Calculated properties

BeSb2 (space group C2/c) / HSE06 / computed maximum gap around the Fermi energy: 0.675 eV / computed HOMO-LUMO gap: 0.675 eV
Sn3Pb3SSe5 (space group P3m1), antimony substitutional on tin (Sb_Sn) (site 2 of 3), 1 in 12 / HSE06 / computed maximum gap around the Fermi energy: 0.478 eV / computed HOMO-LUMO gap: 0.000 eV
Ge8S3Se5 (space group P1), neutral interstitial oxygen (O_i), 32-atom cell / rVV10 / computed maximum gap around the Fermi energy: 1.046 eV / computed HOMO-LUMO gap: 1.046 eV
SiO2 (silicon dioxide) (space group P212121), gold substitutional on silicon (Au_Si) (site 2 of 2), 1 in 16 / DD-RSH-CAM (remark: doubtful) / computed maximum gap around the Fermi energy: 4.408 eV [lab value: undoped SiO2 (phase not stated): band gap 9.0 eV (300 K)]
brownmillerite dicalcium aluminate, palladium substitutional on calcium (Pd_Ca), 25% Pd / LAK (remark: doubtful) / computed maximum gap around the Fermi energy: 1.607 eV
scheelite-type BiLiF4, chlorine substitutional on fluorine (Cl_F), 1 in 16 / PBEsol / computed maximum gap around the Fermi energy: 4.591 eV / computed HOMO-LUMO gap: 4.591 eV
TiInNaF6 (space group P312), oxygen substitutional on fluorine (O_F), 1 in 18 / DD-r²SCANH / computed maximum gap around the Fermi energy: 4.337 eV / computed HOMO-LUMO gap: 4.337 eV / total spin magnetic moment of the cell: 1 Bohr magnetons / largest local spin magnetic moment μ_spin: 0.173 Bohr magnetons
AlCa2GeP (space group P21/m), neutral vacancy on the aluminum sublattice (V_Al), 30-atom cell / HSE03 / computed maximum gap around the Fermi energy: 0.356 eV / computed HOMO-LUMO gap: 0.000 eV
Ba2GeO2Te2 (space group P21/m), neutral vacancy on the germanium sublattice (V_Ge), 28-atom cell / PBEsol / computed maximum gap around the Fermi energy: 0.452 eV / computed HOMO-LUMO gap: 0.452 eV
Cu2GeS3 (copper germanium sulfide) (space group Cmc21), tin substitutional on germanium (Sn_Ge), 1 in 6 / r²SCAN+D3(BJ) / computed maximum gap around the Fermi energy: 0.566 eV / computed HOMO-LUMO gap: 0.566 eV [lab value: undoped Cu2GeS3 (Cc): band gap 1.65 eV (powder, 295 K, quantum-efficiency edge)]
wurtzite-stannite copper zinc silicon sulfide, palladium substitutional on zinc (Pd_Zn), 1 in 4 / HISS / computed maximum gap around the Fermi energy: 2.113 eV / computed HOMO-LUMO gap: 0.913 eV [lab value: undoped Cu2ZnSiS4 (orthorhombic, wurtzite-derived, Pmn21): band gap 3.04 eV]
Zn2Mg2S3Se (space group Pm), tellurium substitutional on sulfur (Te_S) (site 1 of 3), 1 in 12 / HSE06 / computed maximum gap around the Fermi energy: 3.246 eV / computed HOMO-LUMO gap: 3.246 eV
clinopyroxene MgGeO3 (space group C2/c) / DSH / computed maximum gap around the Fermi energy: 6.574 eV / computed HOMO-LUMO gap: 6.574 eV [lab value: MgGeO3 (Pbca): optical gap 5.68 eV (polycrystal, 295 K, diffuse reflectance)]
Ga3AlP4 (space group I212121) / PBEsol+D3(BJ) / computed maximum gap around the Fermi energy: 1.488 eV / computed HOMO-LUMO gap: 1.488 eV
Ca2BaAs2O8 (space group R-3), neutral vacancy on the oxygen sublattice (V_O) (2-fold site), 26-atom cell / HSE06 / computed maximum gap around the Fermi energy: 4.308 eV / computed HOMO-LUMO gap: 4.308 eV
HCrO2 (space group Cc), neutral O interstitial, 32-atom cell / r²SCAN+rVV10 / computed maximum gap around the Fermi energy: 2.173 eV / computed HOMO-LUMO gap: 2.173 eV [lab value: HCrO2 (phase not stated): optical gap 3.0 eV (n-type inner layer of passive film on Cr, pH 8.5 buffer, photocurrent spectroscopy)]
W2CuCaO8 (space group P-1), neutral copper antisite on the tungsten site (Cu_W), 36-atom cell / HSEsol (remark: doubtful) / computed maximum gap around the Fermi energy: 1.805 eV
ZnHgSTe (space group P2) / r²SCAN+D3(BJ)-ATM / computed maximum gap around the Fermi energy: 0.853 eV / computed HOMO-LUMO gap: 0.853 eV
Ge7Si7C2 (space group P1) / HSE06 / computed maximum gap around the Fermi energy: 0.231 eV / computed HOMO-LUMO gap: 0.231 eV
MnCa2I6, bromine substitutional on iodine (Br_I) in a sheet, 1 in 24 / HSEsol / computed maximum gap around the Fermi energy: 4.231 eV / computed HOMO-LUMO gap: 4.231 eV / total spin magnetic moment of the cell: 20 Bohr magnetons / largest local spin magnetic moment μ_spin: 4.559 Bohr magnetons
Rb2CdSbH (space group P21/m), In substituting for Cd, 1 in 6 / r²SCAN0 / computed maximum gap around the Fermi energy: 1.755 eV / computed HOMO-LUMO gap: 1.755 eV / total spin magnetic moment of the cell: 1 Bohr magnetons / largest local spin magnetic moment μ_spin: 0.060 Bohr magnetons
wolframite-type gallium tantalate, selenium substitutional on oxygen (Se_O) (next to 1 Ga and 2 Ta), 1 in 16 / HISS (remark: doubtful: the cell isn't fully relaxed) / computed maximum gap around the Fermi energy: 3.677 eV / computed HOMO-LUMO gap: 3.677 eV [lab value: undoped GaTaO4 (P2/c): band gap 4.61 eV (powder, diffuse reflectance)]
bridgmanite (magnesium metasilicate) (space group Pnma) / HSE12s / computed maximum gap around the Fermi energy: 8.865 eV / computed HOMO-LUMO gap: 8.865 eV [lab value: MgSiO3 (enstatite, Pbca): band gap 8.8 eV (300 K, normal-incidence specular reflectance)]
O1-NiO2 (space group P-3m1) / DD-r²SCANH / computed maximum gap around the Fermi energy: 1.972 eV / computed HOMO-LUMO gap: 1.972 eV
delafossite CuInO2 (space group R-3m), Ni substituting for In, 1 in 7 / PBEsol / computed maximum gap around the Fermi energy: 0.275 eV / computed HOMO-LUMO gap: 0.000 eV
SnHf2GeO8 (space group P2/m) / DD-RSH-CAM+SOC / computed maximum gap around the Fermi energy: 5.181 eV / computed HOMO-LUMO gap: 5.181 eV
inverse perovskite Ba3SiO / optB86b-vdW / computed maximum gap around the Fermi energy: 0.299 eV / computed HOMO-LUMO gap: 0.299 eV [lab value: band gap 0.62 eV (orthorhombic inverse perovskite, ceramic, 300 K, diffuse reflectance)]
V2Ni2SrO8 (space group R-3), neutral vacancy on the vanadium sublattice (v_V), 52-atom cell / r2SCAN / computed maximum gap around the Fermi energy: 0.668 eV / computed HOMO-LUMO gap: 0.668 eV
Cd2Zn4S5Se (space group Cm), neutral Se interstitial, 36-atom cell / DD-PBE0 / computed maximum gap around the Fermi energy: 2.321 eV / computed HOMO-LUMO gap: 2.321 eV
InSiS3, neutral vacancy on the indium sublattice (V_In) in a sheet, 30-atom cell / LDA / computed maximum gap around the Fermi energy: 0.734 eV / computed HOMO-LUMO gap: 0.000 eV
In2Ga3Sb5 (space group F222), Cd substituting for Ga (site 2 of 2), 1 in 9 / HSE06 / computed maximum gap around the Fermi energy: 0.369 eV / computed HOMO-LUMO gap: 0.000 eV [lab value: undoped Ga0.6In0.4Sb (alloy, F-43m): band gap 0.4 eV (polycrystal, 300 K, electrical and optical)]
beta-arsenic tritelluride, phosphorus substitutional on arsenic (P_As), 1 in 14 / mBEEF / computed maximum gap around the Fermi energy: 0.371 eV / computed HOMO-LUMO gap: 0.371 eV [lab value: undoped As2Te3 (C2/m): band gap 1.0 eV (298 K)]